LiBi₂SbO₆ in R3; PBEsol; static dielectric constant κ 33.0
BaAg₂Sn₂ in I4/mmm; r2SCAN; D_calc 7.25 g/cm³; energy above the convex hull of competing phases -13 meV atom⁻¹; cohesive energy (E_coh) 3.29 eV/atom; Fermi-level density of states 0.35 per eV per atom [experiment: density 7.47 g/cm³ (ThCr2Si2 type, X-ray density, X-ray diffraction)]
germanium arsenide (GeAs) in P6₃/mmc; r2SCAN+rVV10; D_calc 5.17 g/cm³; cohesive energy (E_coh) 3.60 eV/atom; Fermi-level density of states 0.05 per eV per atom [experiment: GeAs (tetragonal high-pressure phase (distorted NaCl), quenched, I4mm): density 6.1 g/cm³ (X-ray density)]
Ti3Mo in Fm-3m; PBE; volume per atom 16.6 Å³ per atom
ordered ZrNI₀.₅Cl₀.₅ in Pmm2; r2SCAN+rVV10; volume per atom 22.0 Å³ per atom
half-Heusler LiMgSb; r2SCAN; hole effective mass in the heaviest direction 0.48 mₑ; vertical energy spacing from the valence band edge to the next band below 0.00 eV; minimum CB to CB+1 separation ΔE_min around the CBM 0.91 eV; minimum VB1–VB2 splitting over states near the VBM 0.00 eV; largest r²SCAN effective mass of either carrier type along any direction 0.48 mₑ
cesium lead iodide (CsPbI₃) in Cmcm; r2SCAN; clamped-ion dielectric permittivity ε(∞) 4.74
hexacelsian (barium aluminosilicate) in P-3; r2SCAN; volume per atom 14.6 Å³ per atom [experiment: BaAl2Si2O8 (P21/c): volume 14.31 Å³/atom (diffraction)]
sodium antimonite (NaSbO₂) in C2/c; an independent-particle absorption spectrum (r2SCAN+rVV10, shifted to HSE06's gap); birefringence at 589 nm 0.285; optical constant n at 589 nm 2.19; theoretical blueshift of the optical absorption onset from the electronic band gap 0.41 eV
thallium chloride (TlCl) in Cmcm; r2SCAN+rVV10; pressure coefficient of the mean refractive index 52.56 10⁻³ per GPa; maximum stress-optic coefficient 43.64 per TPa; maximum M_2 (longitudinal acoustic mode) 190.1 10⁻¹⁵ s³/kg; largest Brillouin scattering figure of merit n⁷p²/ρv 1901.7 10⁻⁹ m² s/kg
Na2AgAlP2 in Ibam; vdW-DF3-opt2; formation energy -0.46 eV/atom
wurtzite aluminum antimonide in P6₃mc; HSE06; formation energy -0.28 eV/atom [experiment: AlSb (cubic, F-43m): formation enthalpy -50.2 kJ/mol (298 K)]